tetragonal CrFeN$_2$ [P$\bar{4}$m2] / PBEsol / ρ 5.921 g/cm³ / mean NN distance 1.836 Å / lattice constant a 3.024 Å / unit-cell parameter c 4.166 Å / mean distance between the chromium site and the 4 closest atoms 1.837 Å
trigonal CoFeNi [P3m1] / revTPSS / magnetization M 1.67 μ_B/atom [experimental value: Fe0.333Co0.333Ni0.333 (alloy, Fm-3m): saturation moment per atom = 1.702 μB (5 K, SQUID magnetometry)]
monoclinic AlGaO$_3$ [Cm] / PBE+D3(BJ) / calculated min. direct gap 3.342 eV [experimental value: AlGaO3 (alloy, R-3c): band gap = 6.45 eV (film, XPS energy-loss onset)]
Zn3SeTe2 [I-4m2] / Stillinger-Weber (force field) / V/N 26.5 Å^3/atom
orthorhombic C$_3$Si$_2$Ta [Imm2] / SevenNet-l3i5 (machine-learned potential) / arithmetic mean of the Voigt and Reuss shear moduli 70.44 GPa / E$_{VRH}$ 186.4 GPa / ν$_{VRH}$ 0.323 / longitudinal sound velocity v$_l$ (polycrystalline) 6.442 km s⁻¹ / S-wave velocity of the polycrystalline material 3.292 km s⁻¹ / Θ$_D$ (elastic) 484.6 K
tetragonal CuH$_3$K [I4/mcm], biaxial ε$_∥$ = +3%, (001) plane / r2SCAN / V/N 12.2 Å^3/atom
tetragonal Ag$_2$Cs$_2$Te$_4$Ti [P4$_2$/mcm] / PET-MAD-S 1.6 (machine-learned potential) (remark: without LO-TO splitting) / highest Γ-point phonon frequency 278 cm-1
monoclinic Mo$_5$N$_8$Nb$_3$ [Cm] / PBE / shortest N nearest-neighbour distance 2.172 Å / largest N–ligand distance in the first coordination shell 2.235 Å
monoclinic O$_4$SiTi [P2/c], at a pressure of 4 GPa / MS2 / V/N 9.8 Å^3/atom
rhombohedral Al$_2$NP [R3m] / PBEsol (remark: doubtful: the k-mesh, or the interpolation on it, may be too coarse) / arithmetic mean of the Voigt and Reuss shear moduli 37.05 GPa / E$_{VRH}$ 98.87 GPa / second-order elastic constant C$_{11}$ 127.5 GPa / second-order elastic constant C$_{12}$ 54.94 GPa / second-order elastic constant C$_{13}$ 83.21 GPa / second-order elastic constant C$_{33}$ 271.9 GPa
hexagonal Co$_5$Cu [P$\bar{6}$m2], biaxial ε$_∥$ = +3%, (0001) plane / SevenNet-0 (machine-learned potential) / V/N 11.4 Å^3/atom
rhombohedral Al$_2$GaInP$_4$ [R3m], under uniaxial strain of -1.5% in the [0001] direction / GFN1-xTB (tight binding) / V/N 22.5 Å^3/atom
ZnS [P63mc], +1.6% biaxial strain in the (11-20) plane, other dimensions held / PBEsol / electron effective mass m* 0.16 m₀ [experimental value: unstrained ZnS (hexagonal (C6v)): electron mass = 0.28 m_e (single crystal)]
cubic FeO$_6$Pb$_2$Ta [Fm$\bar{3}$m], uniaxial strain ∥ [111]: +3%, transverse dimensions constant / vdW-DF-C09 (remark: not the ground state) / highest spin moment of any atom 3.979 μ_B [experimental value: unstrained FeO6Pb2Ta (alloy, R3m): ordered moment = 3.08 μB (for Fe, 10 K, neutron powder diffraction)]
zinc-blende GeSn / PW91 (remark: doubtful) / mean density of states in a window of roughly ±0.2 eV centred on E$_F$ 0.059 states/eV per atom
monoclinic In$_6$S$_2$Se$_3$Te$_4$ [Cm], at the lattice parameters of Sb$_6$S$_2$Se$_3$Te$_4$ / PBE+D3(BJ) / mean NN distance 2.666 Å / mean distance between the indium site and the 6 closest atoms 2.921 Å